DFT results

According to r²SCAN+rVV10, NaTlSe2 (R-3m) has a mean atomic volume of 24.9 Å³ per atom.
At the r²SCAN+rVV10 level, Ba2OS (#166) shows a mean atomic volume of 26.2 Å³ per atom.
According to r²SCAN, EuBrF (R-3m) has a mean atomic volume of 26.2 Å³ per atom.
According to r²SCAN+rVV10, KAuBr2 (P21/c) has a mean atomic volume of 30.6 Å³ per atom.
According to HSEsol, CsRbGe2Br6 (#225) has a mean atomic volume of 32.6 Å³ per atom.
According to r²SCAN, AgIn3As2S2 (P-4m2) has a mean atomic volume of 26.5 Å³ per atom.
At the GGA-PBE level, NaLiSiF6 (#216) shows a mean atomic volume of 11.7 Å³ per atom.
At the r²SCAN+U+rVV10 level, Tl4Mg2FeCl11 (#38) shows a mean atomic volume of 26.7 Å³ per atom.
At the r²SCAN level, La4Mg2PdSi3 (Immm) shows a mean atomic volume of 25.5 Å³ per atom.
According to r²SCAN, NaCrVF6 (#102) has a mean atomic volume of 12.2 Å³ per atom.
At the GGA-PBE level, SmScAs (#129) shows a mean atomic volume of 23.3 Å³ per atom.
As measured, Na2Ti6O13 (C2/m) has a volume of 12.20 Å³/atom (diffraction). According to r²SCAN, sodium hexatitanate (#12) has a mean atomic volume of 12.2 Å³ per atom.
At the r²SCAN level, Y4CF6 (#137) shows a mean atomic volume of 15.2 Å³ per atom.
At the r²SCAN level, Y2Co17 (#194) shows a mean atomic volume of 12.6 Å³ per atom.
At the GGA-PBE level, La2HfO5 (P21/m) shows a mean atomic volume of 16.6 Å³ per atom.
At the r²SCAN level, LaNiZn4 (P-6m2) shows a mean atomic volume of 16.9 Å³ per atom.